Computed values

| compound | symmetry | case | theory | remark | result | observed |
|---|---|---|---|---|---|---|
| dimethylboron chloride (100 °C) | - | - | B3LYP-D3(BJ) saddle energies with OrbMol vibrations in transition-state theory | - | common logarithm of the selectivity for the oxide surface -5.09 | - |
| cubic barium zirconate | - | - | r2SCAN+U, scaled to measurement | - | Mn⁴⁺ ²E emission energy (r2SCAN+U) 1.83 eV | - |
| BaSb2 | Cmcm | (021) face | PBE | perhaps lowered by a distortion | surface energy per unit area 0.25 J m-2 | - |
| H in Rh with 10000 ppm Ti at 150 °C and +1.5 GPa | - | - | PBE with harmonic transition-state theory and trapping | positive pressure is hydrostatic tension | log10 of the apparent diffusion coefficient in m²/s -11.99; log10 of the permeability P in mol m^-1 s^-1 Pa^-0.5 -14.63 | - |
| zinc-blende ZnS | F-43m | - | r2SCAN+rVV10 | - | volume per atom 19.3 Å³/atom | volume = 19.84 Å³/atom (diffraction) |
| orthorhombic silver sulfate | - | N atom occupying an O lattice site (N(O)) | the study of a defect (r2SCAN, against HSE06's band edges) | - | ΔH_f of the defect at E_F = E_VBM + E_g/2 in its most favorable growth limit 3.24 eV | - |
| B2 ZrRu | Pm-3m | (211) surface | PBE | - | work function Φ 3.40 eV | - |
| actinium oxyfluoride | F-43m | - | r²SCAN | - | depth of the in-gap state of the self-trapped hole 2.27 eV; self-trapping energy E_ST of a hole 0.88 eV; hole polaron hopping barrier 0.32 eV | - |
| Ba3Ir4Sn4 | I-43m | (211) surface | r2SCAN+rVV10 | - | surface energy per unit area 1.14 J m-2 | - |
| NaBa2Pt | P3m1 | - | r2SCAN+rVV10 | - | magnetic moment 0.00 μ_B/atom | - |
| Tl2ZnSiO4 | R3 | - | r²SCAN | - | enthalpy of formation -1.85 eV per atom | - |
| LaNiSi | I4_1md | - | r2SCAN+rVV10 | - | enthalpy of formation -0.73 eV per atom | - |
| Cs2Li7Pt14 | P-6 | (0001) face | r²SCAN | - | surface energy per unit area 0.25 J m-2 | - |
| SrSiN2 | P2_1/c | - | DD-r2SCANH with spin-orbit coupling | - | computed bandgap 4.94 eV | band gap = 4.2 eV (powder, diffuse reflectance) |
| dimethyl(methylsulfanyl)borane (200 °C) | - | - | PySCF (B3LYP, small basis) | - | E_TS on oxide 0.59 eV; ΔE_r on the oxide surface -0.46 eV; common logarithm of the selectivity for the oxide surface 0.96; log₁₀ of the exposure P·t required to coat the hole, in Pa·s 9.10 | - |
| TbRu2P2 | I4/mmm | interstitial H atom (H(i)) | r²SCAN | 4f moments left out | binding energy E_b of one inserted H atom -0.85 eV; volume occupied by a single inserted H atom 2.8 Å^3; change in total magnetization of the cell upon insertion of one H atom 0.00 μ_B | - |
| LaCo2B2C | I4/mmm | - | r²SCAN | - | ρ_calc 6.85 g/cc; energy relative to competing phases 111 meV per atom; cohesive energy (E_coh) 5.85 eV per atom; density of states at the Fermi level 0.35 per eV per atom | - |
| Cu2SiSe3 | C2 | - | HSE06 | - | computed E_g (direct) 1.30 eV | - |
| NaLuSnO4 | Pnma | - | HSE06 | - | computed E_g (direct) 3.64 eV | - |
| Σ5(310) symmetric tilt grain boundary of Cu with segregated B and Mg | - | - | Our DFT code (PBE) | - | grain-boundary energy γ_GB -0.548 J m-2; average segregation energy -0.934 eV per solute; GB excess volume 1.23 angstrom | - |
| RbYO2 | R-3m | - | r2SCAN+rVV10 | - | enthalpy of formation -3.02 eV per atom | - |
| 4H-germanium | - | - | r2SCAN+rVV10 | - | enthalpy of formation 0.01 eV per atom | - |
| AgTi2TaS6 | R-3 | - | HSE06 | - | computed bandgap 0.00 eV | - |
| AcPaO4 | Cmc2_1 | (111) face | r2SCAN+rVV10 | - | surface energy per unit area 1.24 J m-2 | - |